First-principles data

At the AM05 level, tetragonal Ag4CuSi (P4/mmm) shows a formation energy per atom of 0.27 eV/atom.

At the PBEsol+DMFT level, PdMn7 (Fm-3m) (-2% biaxial strain in the (001) plane) shows a calculated VBM–CBM gap of 0.00 eV.

According to PBEsol, GeSnSSe (Cm) has a volume of 22.9 Å³ per atom.

According to PET-OMat-S (machine-learned potential), HfTi2Ru (P4/mmm) has a lowest Γ-point phonon frequency excluding acoustic modes (imaginary reported as negative) of 118.1 cm⁻¹.

According to MS0, cubic MgAuIn (F-43m) has a volume of 22.0 Å³ per atom.

According to r²SCAN, LiLu2NbO6 (R3) (remark: doubtful) has an electron band mass of 3.14 m_0.

According to LDA, YSc2InN (P4/mmm) (+1.5% uniaxial strain along [110]) has a lowest Γ-point phonon frequency excluding acoustic modes (imaginary reported as negative) of 112.2 cm⁻¹.

At the LDA+U level, trigonal LaInCu2O4 (P-3m1) shows a calculated VBM–CBM gap of 0.85 eV.

At the LDA (VWN) level, orthorhombic TiNb2Mo3 (Cmm2) shows an electronic density of states near the Fermi level (within about 0.2 eV) of 1.022 states/eV per atom.

According to HSE12s, YIn2AlN4 (Cmmm) (on the lattice of ScIn2AlN4) has a calculated VBM–CBM gap of 2.13 eV.

At the MACE-MPA-0 (machine-learned potential) level, hexagonal Sc3CoAl3Ge2 (P-62m) shows a volume of 16.8 Å³ per atom.

At the BEEF-vdW level, hexagonal AuBeAs (P6_3mc) (remark: without LO-TO splitting) shows a highest phonon wavenumber at q = 0 (without LO–TO splitting) of 473 cm⁻¹.

At the MACE-MPA-0 (machine-learned potential) level, cubic TiMo2Ir (F-43m) shows a formation energy per atom of -0.29 eV/atom.

According to optB86b-vdW, 1T-MnSe2 (P-3m1) (+1.5% biaxial strain in the (0001) plane) has a volume of 20.1 Å³ per atom. Measurements on unstrained MnSe2 (Pa-3) find a volume of 22.02 Å³/atom (diffraction).

According to rVV10, monoclinic ordered In0.75Ga0.25Se0.5S0.5 (Cm) (1.5 GPa) has a lowest Γ-point phonon frequency excluding acoustic modes (imaginary reported as negative) of 45.80 cm⁻¹.

According to PBEsol, tetragonal Nb2PtAu (P4/mmm) has a lowest Γ-point phonon frequency excluding acoustic modes (imaginary reported as negative) of 67.33 cm⁻¹, a basal-plane resistivity due to electron-phonon scattering at 300 K of 12.13 uOhm cm, a phonon contribution to the c-axis resistivity at 300 K of 17.62 uOhm cm, a total EPC strength λ of 0.473 and an electronic MFP λe (T = 300 K) of 7.487 nm.